* InSe, ultrathin sheet: r2SCAN ionization energy 6.22 eV
* AgGaSTe (R3m): SevenNet-l3i5 (machine-learned potential) (remark: without LO-TO splitting) highest zone-center phonon frequency 211 cm-1
* WNbS2Te2 (P3m1), -2% uniaxial strain along [11-20]: rVV10 volume 23.0 Å³/atom
* Fe2Sb (P4/nmm): r2SCAN volume 16.3 Å³/atom
* NaBH8O7 (P-1), -1% biaxial strain in the (001) plane: MACE-MPA-0+D3(BJ) (machine-learned potential) energy relative to the unstrained cell 0.277 meV/atom, mean in-plane stress, positive in tension -0.504 GPa
* KNbO$_{3}$ (Amm2): LDA formation energy -3.00 eV/atom; vs observed: formation enthalpy = -1336 kJ/mol (orthorhombic perovskite, powder, 298 K, oxide melt solution calorimetry with thermochemical cycle)
* Zr3Al3C5 (P63/mmc), -3% biaxial strain in the (10-10) plane: r2SCAN theoretical band gap 0.00 eV; vs observed: unstrained Zr3Al3C5 (P63/mmc): band gap = 0 eV (metallic, no gap)
* rutile-type MgH$_{2}$: GW (G₀W₀@LDA) theoretical band gap 5.43 eV
* SnGe3Te4 (R3m): r2SCAN volume 29.6 Å³/atom
* NbMo3S8 (P-6m2): PBE (remark: doubtful: it includes the strain energy of another functional's geometry) formation energy -0.92 eV/atom
* SnSiO4 (P21): r2SCAN theoretical band gap 3.78 eV
* vacancy-ordered double perovskite Cs2PbCl6 (Fm-3m), +2.25% uniaxial strain along [111]: MACE-MPA-0 (machine-learned potential) volume 36.8 Å³/atom; vs observed: unstrained Cs2PbCl6 (Fm-3m): volume = 31.57 Å³/atom (diffraction)
* pyrite-type MgTe$_{2}$ (Pa$\bar{3}$): PBEsol volume 28.6 Å³/atom; vs observed: volume = 28.89 Å³/atom (diffraction)
* ordered GeS$_{1.5}$Se$_{0.5}$ (P3m1), lattice fixed to that of Ti$_{2}$S$_{3}$Se: LDA density of states within about 0.2 eV of the Fermi level 0.183 states/eV per atom
* PdNiSi$_{2}$ (Pmn2$_{1}$), +3% strain along [001], no Poisson relaxation: LDA theoretical band gap 0.00 eV
* K$_{3}$Cl$_{2}$Br (P$\bar{3}$m1), +1% equibiaxial strain in (0001): LDA (VWN) theoretical smallest direct gap 4.294 eV